Calculated properties

PtRhScMg in P42/mmc, no. 131; r2SCAN meta-GGA; volume per atom: 16.0 A^3/atom
Ga4In3Sb3As4 in R3m, no. 160, -3% biaxial strain parallel to (10-10), zero out-of-plane strain; PET-MAD-S 1.6 (machine-learned potential); strain energy Es: 21.86 meV per atom; mean in-plane normal stress in the tension-positive convention: -4.446 GPa
Mg3Sr2BaO6 in C2, no. 5; HSE06 hybrid DFT; formation energy per atom: -2.65 eV atom⁻¹
Sr2AsCl in R-3m, no. 166; DFT (PBEsol); volume per atom: 30.1 A^3/atom
SiP2O7 in P63/m, no. 176, -2% (0001) biaxial strain; DFT (PBEsol); out-of-plane strain ε⊥ for the (0001) orientation: 0.587 %
FeB-type TiSi, +2.4% [001]/[100] shear strain; HSE06 hybrid DFT; density of states within about 0.2 eV of the Fermi energy: 0.209 states/eV per atom
BiTeF in P3m1, no. 156; DFT-LDA; mh* (harmonic average over directions): 0.407 m_e
VO2(R), +1.5% strain along [110], no Poisson relaxation; r2SCAN meta-GGA; density of states within about 0.2 eV of the Fermi energy: 0.468 states/eV per atom; DOS spin polarization near EF: 100 %; largest single-site spin moment (m_max): 1.149 μB; strain energy Es: 3.218 meV per atom; applied uniaxial stress (σ > 0 for tension): 7.301 GPa
MoV2O6 in P-31m, no. 162; MACE-MPA-0 (machine-learned potential); K0: 172 GPa
AgCuCdSiS4 in I-4; BLYP; computed direct band gap: 0.768 eV
Ba2LaSbO6 in P4/mmm; MACE-MPA-0 (machine-learned potential); K0: 101 GPa
C3H5As3O8 in Cmc21, no. 36; mTASK (remark: doubtful); average electron effective mass: 1.07 m_e
Ga2Cr2Y in I4/mmm, no. 139; DFT (PBEsol); density of states within about 0.2 eV of the Fermi energy: 0.620 states/eV per atom; largest single-site spin moment (m_max): 2.381 μB
L10 NiFe in P4/mmm, +2.25% uniaxial strain along [110], other dimensions held; LDA (VWN); density of states within about 0.2 eV of the Fermi energy: 0.698 states/eV per atom; average Fermi velocity: 4.259 10⁵ m/s; DOS spin polarization near EF: -30.58 %; largest single-site spin moment (m_max): 2.534 μB [observed: unstrained NiFe (alloy, Fm-3m): ordered moment = 2.6 μB (for Fe, neutron diffuse scattering)]
ZnCd2MgS4 in P-42m, no. 111; DFT (PBEsol); formation energy per atom: -0.86 eV atom⁻¹
Ge7Si in Cm, no. 8, uniaxial [100] strain of +0.75%; r2SCAN meta-GGA; length of lattice vector a: 13.32 Å; lattice parameter b: 3.990 Å; c-axis length: 6.893 Å; theoretical density: 4.941 g/cc; avg. NN distance rNN: 2.432 Å; smallest first-neighbour distance of silicon: 2.411 Å